When the (100) facet of BaCoSi in P4/nmm (film thickness 5.8 Å) is calculated with GGA-PBEsol, the calculated electronic band gap is 0.00 eV.
When the (100) facet of Ge₂HfNi₂ in P4/nmm (film thickness 5.6 Å) is calculated with WC, the calculated electronic band gap is 0.00 eV.
We ran GW (G0W0@HSE06) on Ag₂Pt₄SSe₅ in Cm and found that its calculated electronic band gap is 0.40 eV.
When LiGaS2 in I-42d is calculated with HSE06, the calculated electronic band gap is 4.28 eV. Measurements on LiGaS2 (Pna21) find an optical gap of 4.02 eV (at 80 K, from a Tauc plot of absorption, on a single crystal).
When the (112̄0) facet of PtSrZn in P6̄m2 (film thickness 6.5 Å) is calculated with r²SCAN, the calculated electronic band gap is 0.00 eV.
When the (100) facet of VOF (vanadium(III) oxyfluoride) in P4₁2₁2 (film thickness 9.2 Å) is calculated with HISS, the calculated electronic band gap is 3.73 eV.
We ran HSE06 on C₂N₂Nb₃Ti in I4/mmm and found that its calculated electronic band gap is 0.00 eV.
When a nanosheet of Hf₂S₄Te₂Zr in C2/m (2-layer stack) is calculated with HSE06+D3, the calculated electronic band gap is 0.54 eV.
When a (010)-oriented film of SrTa₂O₆ (strontium metatantalate) (thickness t ≈ 8 Å (ordered-cell indices), Sb substitution at the outermost Ta sites) is calculated with sX-LDA, the calculated electronic band gap is 3.95 eV.
We ran PBEsol+SOC on a (111)-oriented film of Br₆Rb₂Zr (thickness t ≈ 12 Å (ordered-cell indices), K substitution at the outermost Rb sites) and found that its calculated electronic band gap is 2.67 eV.
When a (100)-oriented film of Ga₃YZn (thickness of about 8 Å, with substitution of the outermost Ga by Al) is calculated with HSEsol, the calculated electronic band gap is 0.00 eV.
We ran GGA-PBEsol on the (101) surface of α-CuAlBr4 in P-42c (5.0 Å film) and found that its calculated electronic band gap is 2.88 eV. Experimentally, bulk CuAlBr4 (P-42c) has an optical gap of 4.39 eV (powder, diffuse reflectance onset).
We ran r²SCAN on Mg₃MoN₄ in C2/m and found that its calculated electronic band gap is 2.03 eV.
We ran HISS on the (110) facet of NiO₄Ta in I4₁md (film thickness 11.6 Å) and found that its calculated electronic band gap is 2.56 eV.
When the (112̄0) facet of Ga₂PdSc₄Zn in R3̄m (film thickness 7.0 Å) is calculated with r²SCAN, the calculated electronic band gap is 0.00 eV.
We ran r²SCAN on Au₂BInSe₄ in I4̄ and found that its calculated electronic band gap is 0.00 eV.
When the (100) facet of zircon-type CrEuO₄ (film thickness 7.3 Å) is calculated with SOGGA, the calculated electronic band gap is 0.00 eV.
We ran HSE06 on a (010) film of Ta3Al (about 10 Å thick (on the ordered crystal's own axes), with In for the outermost Al) and found that its calculated electronic band gap is 0.00 eV.
When GeI₂ (germanium diiodide) in P3̄m1 is calculated with HSE12s, the calculated electronic band gap is 2.56 eV.
When the (112̄0) facet of KRhSe₂ in R3̄m (film thickness 3.9 Å) is calculated with TASK, the calculated electronic band gap is 0.00 eV.
When the (110) facet of AsIrSb in P2₁/c (film thickness 8.5 Å) is calculated with r²SCAN, the calculated electronic band gap is 0.00 eV. In the lab, bulk AsIrSb (phase not stated) shows a band gap of 0.4 eV (ceramic, thermal gap, approximate, from data up to 800 K, resistivity vs temperature).
When the (101) facet of InPt₂Sc₃ in P4/mmm (film thickness 9.4 Å) is calculated with GGA-PBEsol, the calculated electronic band gap is 0.00 eV.
We ran LDA on the (10-11) surface of Pd3Te4 in R-3m (3.5 Å film) and found that its calculated electronic band gap is 0.00 eV. Experiment gives bulk Pd1.5Te2 (alloy) a band gap of 0 eV (a metal, no gap).
When Co₄GeLa₂N₂Si in Amm2 is calculated with GGA-PBEsol, the calculated electronic band gap is 0.00 eV.